Simulation summary

| Formula | Space group | Case | experimental value | Method | Remark | Result |
|---|---|---|---|---|---|---|
| Ta2Nb5 | I4/mmm | - | - | HSE06 | - | near-Fermi-level density of states (DOS, window half-width ≈ 0.2 eV) 1.210 states/eV per atom |
| BaSrZnAsSb | Pm | - | - | PBEsol | - | arithmetic mean of the Voigt and Reuss shear moduli 15.52 GPa; E_Hill 40.10 GPa; ω_max(Γ) of the simulation cell 258.3 cm⁻¹; energy relative to the composition-weighted average of Ba2ZnAsSb and Sr2ZnAsSb in their P21/m forms 3.511 meV per atom; Poisson's ratio (Voigt–Reuss–Hill average) 0.292; speed of sound (longitudinal, polycrystalline) 3.223 km s⁻¹ |
| La3Sn | I4/mmm | - | - | PBEsol | without LO-TO splitting | maximum zone-center phonon frequency (no LO-TO splitting) 113 cm⁻¹ |
| GdGa3O6 | R3 | - | - | r2SCAN | - | average volume per atom 10.7 A^3/atom |
| Sn7Se2Te5 | C2/m | +4.5% shear strain between [100] and [010] | - | PBEsol | without LO-TO splitting | maximum zone-center phonon frequency (no LO-TO splitting) 136 cm⁻¹ |
| BaBSe3 | P1 | - | - | SevenNet-0 (machine-learned potential) | - | lowest q = 0 optical phonon frequency ν_opt (minus sign if imaginary) 29.29 cm⁻¹ |
| calcium nitride | P-3m1 | - | - | HSE06 | - | lowest q = 0 optical phonon frequency ν_opt (minus sign if imaginary) 127.7 cm⁻¹ |
| Ag3NbO4 | Imm2 | - | - | PBEsol | - | enthalpy of formation -0.93 eV per atom |
| MgCd2Se3 | Cc | - | - | HSE06 | - | theoretical energy band gap 2.16 eV |
| AuAlTe2 | I-42d | - | - | HSEsol | - | theoretical minimum direct band gap 1.041 eV |
| CsRb2I3 | P-3m1 | - | - | N12 | - | lowest q = 0 optical phonon frequency ν_opt (minus sign if imaginary) 33.48 cm⁻¹; mean clamped-ion dielectric constant 2.688; direction-averaged n(0) 1.639; extraordinary minus ordinary refractive index 0.003 |
| Cd2STe | Pmn21 | P = 2 GPa | - | LDA | - | average volume per atom 27.3 A^3/atom |
| CaCu2SiO4 | I-42m | - | - | HSE06 | doubtful: it relaxed to a cell whose proportions differ from the given one's by over 8% | average volume per atom 12.1 A^3/atom |
| SrCaO2 | R-3m | - | - | vdW-DF-C09 | - | average volume per atom 15.2 A^3/atom |
| Lu4SnC2Sb | P-6m2 | - | - | r2SCAN | - | lowest q = 0 optical phonon frequency ν_opt (minus sign if imaginary) 41.75 cm⁻¹ |
| strontium orthovanadate | R-3m | - | volume = 14.10 Å³/atom (diffraction) | r2SCAN+SOC | - | average volume per atom 14.1 A^3/atom |